Simulation summary

We ran r2SCANh on FInO₄₇Si₁₅Ti₈ (P1, triclinic) and found that its computed band gap is 4.37 eV.

When Al₅GaO₉ (C2/m, monoclinic) is calculated with hybrid DFT (HSE06), the computed band gap is 5.87 eV.

We ran hybrid DFT (HSE06) on KNpO₄ (Cmmm, orthorhombic) and found that its computed band gap is 2.89 eV.

When Zn3TeO6 (Ia-3) is calculated with hybrid DFT (HSE06), the computed band gap is 2.84 eV.

When ZnAl2SnAs4 (I-4) is calculated with G0W0 with spin-orbit coupling, the computed band gap is 1.62 eV.

We ran hybrid DFT (HSE06) on AgZn2AlO4 (Pmn21) and found that its computed band gap is 2.34 eV.

We ran hybrid DFT (HSE06) on CsSiAsTe (P-1) and found that its computed band gap is 1.46 eV.

When KSe₄Si₂ (C2/m, monoclinic) is calculated with hybrid DFT (HSE06), the computed band gap is 2.71 eV.

Experimentally, GeSe (Pnma) has a band gap of 1.0 eV (single crystal, optical absorption). We ran hybrid DFT (HSE06) on germanium selenide (GeSe) (Pmmn, orthorhombic) and found that its computed band gap is 0.82 eV.

When Ca₃Se₂Te (P6₃/mmc, hexagonal) is calculated with hybrid DFT (HSE06), the computed band gap is 2.27 eV.

When Cr₂MgPd₅Pt₄ (P4/mmm, tetragonal) is calculated with hybrid DFT (HSE06), the computed band gap is 0.00 eV.

We ran hybrid DFT (HSE06) on As₉Nd₁₀O₄₀Si (I4̄, tetragonal) (remark: 4f levels left out) and found that its computed band gap is 0.73 eV.

We ran G0W0 with spin-orbit coupling on Al₁₂CdO₂₄Sn₅ (Pm, monoclinic) and found that its computed band gap is 4.78 eV.

In the lab, Si (Fd-3m) shows a band gap of 1.12 eV (cubic, 298 K). When diamond cubic Si (Fd-3m) is calculated with GW (G0W0 from r2SCAN), the computed band gap is 1.33 eV.

We ran hybrid DFT (HSE06) on O₆Pb₂Te (P312, trigonal) and found that its computed band gap is 2.20 eV.

We ran hybrid DFT (HSE06) on Hf₂₄O₆₄OsTi₇ (Cm, monoclinic) and found that its computed band gap is 2.27 eV.

We ran DFT (r2SCAN) on NbS₃Ta (Cm, monoclinic) and found that its computed band gap is 0.23 eV.

We ran hybrid DFT (HSE06) on W3Mo2O15 (Pnma) and found that its computed band gap is 2.74 eV.

When IrNNa₂ (Cmcm, orthorhombic) is calculated with hybrid DFT (HSE06), the computed band gap is 0.28 eV.

When CuInMo2O8 (C2/m) is calculated with hybrid DFT (HSE06), the computed band gap is 2.54 eV.

When Ca2Pt3O8 (R-3m) is calculated with hybrid DFT (HSE06), the computed band gap is 2.91 eV.

When B₆In₂O₁₂Si (R3̄, rhombohedral) is calculated with hybrid DFT (HSE06), the computed band gap is 4.56 eV.

We ran hybrid DFT (HSE06) on B₄C₂CsN₃ (C2/c, monoclinic) and found that its computed band gap is 2.35 eV.

When AsHg₂K₁₂Te₅ (R3̄m, rhombohedral) is calculated with DD-r2SCANH with spin-orbit coupling, the computed band gap is 2.54 eV.